Computed values

| Formula | Symmetry | Case | Method | Theoretical VBM–CBM gap [eV] | experimental value |
|---|---|---|---|---|---|
| Cd4HgTe5 | R3m | start: HSE06 | GW (G0W0@HSE06) | 1.31 | Cd4HgTe5 (alloy, F-43m): band gap = 1.05 eV (300 K, optical transmission) |
| GeC6As2H18Cl4 | P21/c | - | DD-r2SCANH with spin-orbit coupling | 5.41 | - |
| WZr3N6 | R3 | - | hybrid DFT (HSE06) | 2.27 | - |
| In2AgAsSe2 | I-4m2 | - | r2SCAN+rVV10 | 0.05 | - |
| ferroelectric orthorhombic ZrO2 | - | - | r2SCAN+rVV10 | 4.40 | ZrO2 (P21/c): band gap = 5.5 eV |
| Ac2RuO6 | P21/c | - | DFT (r2SCAN) | 0.06 | - |
| CdIn2GeN4 | I-42m | - | G0W0 with spin-orbit coupling | 1.04 | - |
| beta-ZrNBr | - | - | hybrid DFT (HSE06) | 2.35 | - |
| Ag4GaIr3S8O32 | P-1 | - | r2SCANh | 3.38 | - |
| Al3BC | P63/mmc | - | hybrid DFT (HSE06) | 1.00 | - |
| Cd2Hg2MgTe5 | I-4m2 | - | r2SCANh | 1.09 | - |
| SrLaO2(O2) | Amm2 | - | r2SCAN+rVV10 | 0.67 | - |
| NbSrO4 | P-1 | - | hybrid DFT (HSE06) | 4.66 | - |
| BaO4 | C2/c | - | r2SCAN+rVV10 | 0.00 | - |
| PbBa2O4 | Pbam | - | DFT (r2SCAN) | 1.63 | PbBa2O4 (I4/mmm): band gap = 1.45 eV (powder, diffuse reflectance) |
| BaP3 | C2/m | - | G0W0 with spin-orbit coupling | 1.38 | - |
| V3NaO8 | P21/m | - | DD-RSH-CAM | 5.02 | - |
| SnAg2SeS2 | Cmc21 | - | DD-RSH-CAM with spin-orbit coupling | 1.34 | - |
| Cs2PSe5 | P-1 | - | hybrid DFT (HSE06) | 2.33 | - |
| C6N4S2Cl2 | P21/c | - | hybrid DFT (HSE06) | 1.68 | - |
| Ga2Zn3Se6 | R3 | - | hybrid DFT (HSE06) | 2.23 | - |
| Mg3BN3 | P4/mmm | - | hybrid DFT (HSE06) | 1.26 | - |
| Fe11CrSi4 | R-3m | - | DFT (r2SCAN) | 0.00 | - |
| Al3AgAs2Se2 | P-4m2 | - | DD-r2SCANH with spin-orbit coupling | 2.38 | - |